Calculated properties

- BaScAgS<sub>2</sub>Se [#63]: PBEsol (remark: doubtful) mean clamped-ion dielectric constant 8.036, mean long-wavelength refractive index 2.835
- CdBr<sub>3</sub> [#5]: PBEsol unit cell dimension a 12.23 Å, unit-cell edge length b 6.219 Å, lattice parameter c 9.140 Å, density ρ 4.053 g cm⁻³, ⟨d<sub>NN</sub>⟩ 2.577 Å, ∠(a, c) of the conventional cell 123.9 degrees
- NaCdI<sub>3</sub> [#12]: r2SCAN+D3(BJ) elastic Debye temperature θ<sub>D</sub> 111.4 K
- Cu<sub>2</sub>CdTiS<sub>2</sub>Se<sub>2</sub> [#42]: LDA elastic Debye temperature θ<sub>D</sub> 201.4 K
- KInRuH<sub>6</sub> [#149]: PBEsol (remark: without LO-TO splitting) highest phonon wavenumber at q = 0 (without LO–TO splitting) 1972 cm^-1
- HfZrTiSe6 [P3m1], on the lattice of HfZrTiS6: rVV10 density of electronic states g(E) within roughly 0.2 eV on either side of the Fermi level 0.222 states/eV per atom
- LiBrF<sub>2</sub> [#166]: r2SCAN (remark: doubtful) hole effective mass (harmonic mean over directions) 0.935 mₑ
- α′-Ag3In [Pm-3m], -0.5% uniaxial strain along [111]: HSE06 computed E<sub>g</sub> 0.00 eV
- LuInO<sub>3</sub> [#11]: r2SCAN+D3(BJ) total (electronic + ionic) dielectric constant 9.5
- Mo<sub>3</sub>Ru<sub>5</sub> [#187]: PET-OMAD-S (machine-learned potential) polycrystalline shear modulus in the Voigt-Reuss-Hill approximation 108.5 GPa, Hill Young's modulus E<sub>H</sub> 290.0 GPa, elastic stiffness constant C<sub>11</sub> 433.4 GPa, elastic stiffness constant C<sub>12</sub> 256.6 GPa, elastic stiffness constant C<sub>13</sub> 188.4 GPa, elastic stiffness constant C<sub>33</sub> 533.9 GPa
- Ga<sub>2</sub>Al<sub>2</sub>NP<sub>3</sub> [#5]: vdW-DF3-opt2 m<sub>e</sub>* 0.20 mₑ
- wurtzite cadmium telluride, -1% [0001] uniaxial strain: CHGNet 0.3.0 (machine-learned potential) E<sub>strained</sub> − E<sub>unstrained</sub> 0.206 meV atom⁻¹, longitudinal stress in uniaxial tension (+) or compression (−) -0.175 GPa
- Y<sub>2</sub>AuAg<sub>3</sub> [#99]: r2SCAN density ρ 9.143 g cm⁻³, ⟨d<sub>NN</sub>⟩ 2.991 Å, unit cell dimension a 3.726 Å, lattice parameter c 9.136 Å, mean bond length between the Y site and its 10 nearest neighbours 3.048 Å
- Mg<sub>3</sub>SSe<sub>2</sub> [#71], under biaxial strain of +2% in the (001) plane: PBEsol softest optical mode frequency at q = 0 (negative if unstable) 105.0 cm^-1, average lattice thermal conductivity at 300 K 4.155 W/m·K, κ<sub>l</sub>,avg (300 K, no isotope scattering) 4.205 W/m·K
- In3BAsSb3 [R3m]: r2SCAN softest optical mode frequency at q = 0 (negative if unstable) 31.24 cm^-1
- CsRb<sub>2</sub>Au<sub>3</sub>Br<sub>6</sub> [#12]: MS-B86bl (remark: doubtful) hole effective mass (harmonic mean over directions) 1.979 mₑ
- HgZnSn<sub>2</sub>Bi<sub>4</sub> [#82]: r2SCAN (remark: without LO-TO splitting) highest phonon wavenumber at q = 0 (without LO–TO splitting) 158 cm^-1
- Sc2PbTiO6 [R3]: r2SCAN+rVV10 ΔE<sub>f</sub> -3.17 eV/atom
- HfZr<sub>2</sub>WN<sub>4</sub> [#25]: PBEsol softest optical mode frequency at q = 0 (negative if unstable) 105.6 cm^-1
- In<sub>3</sub>P<sub>2</sub>As [#164], +1% strain along [0001], no Poisson relaxation: HSE06 computed E<sub>g</sub> 0.00 eV
- Mg<sub>3</sub>Nb<sub>2</sub>O<sub>8</sub> [#12]: r2SCAN+D3(BJ)-ATM mean clamped-ion dielectric constant 3.457, mean long-wavelength refractive index 1.859
- LiKPdH<sub>2</sub> [#107]: HSE06 (remark: doubtful: it includes the strain energy of another functional's geometry) ΔE<sub>f</sub> -0.33 eV/atom
- GaAl<sub>3</sub>As<sub>3</sub>Sb [#156], under biaxial strain of -2.4% in the (0001) plane: PBEsol (remark: without LO-TO splitting) highest phonon wavenumber at q = 0 (without LO–TO splitting) 384 cm^-1
- Rb3KI4 [Cmmm], -3% biaxial strain in the (001) plane, other dimensions held: WC E<sub>strained</sub> − E<sub>unstrained</sub> 7.726 meV atom⁻¹, mean in-plane stress σ<sub>∥</sub> (positive = tensile) -0.953 GPa
- In<sub>2</sub>Ga<sub>2</sub>Al<sub>3</sub>Sb<sub>7</sub> [#160]: PET-OMat-S (machine-learned potential) (remark: without LO-TO splitting) highest phonon wavenumber at q = 0 (without LO–TO splitting) 310 cm^-1
- Nb4Co3Ir5 [P2/m]: LDA magnetization M 0.00 μB/atom
- CuTaO<sub>3</sub> [#12]: PBEsol computed E<sub>g</sub> 1.60 eV [experiment: CuTaO3 (R-3c): band gap 2.23 eV (powder, diffuse reflectance)]
- In3GaAlN5 [Cm]: r2SCAN (remark: without LO-TO splitting) highest phonon wavenumber at q = 0 (without LO–TO splitting) 700 cm^-1
- AgMnSe<sub>2</sub> [#122]: HSEsol (remark: not the ground state; doubtful: it relaxed to a cell whose proportions differ from the given one's by over 8%) density of electronic states g(E) within roughly 0.2 eV on either side of the Fermi level 0.421 states/eV per atom, largest local spin magnetic moment μ<sub>spin</sub> 4.346 μ_B
- MgNbGa<sub>2</sub> [#123]: PBEsol+DMFT largest local d moment surviving at long times in the paramagnet 0.161 μ_B, largest equal-time local magnetic moment of any d shell 1.725 μ_B, mass enhancement m*/m 1.099
- RuRh [#187]: r2SCAN cell volume per atom 13.6 Å³ per atom
- CaAg<sub>5</sub> [#191]: PET-OMAD-S (machine-learned potential) bulk elastic modulus 79 GPa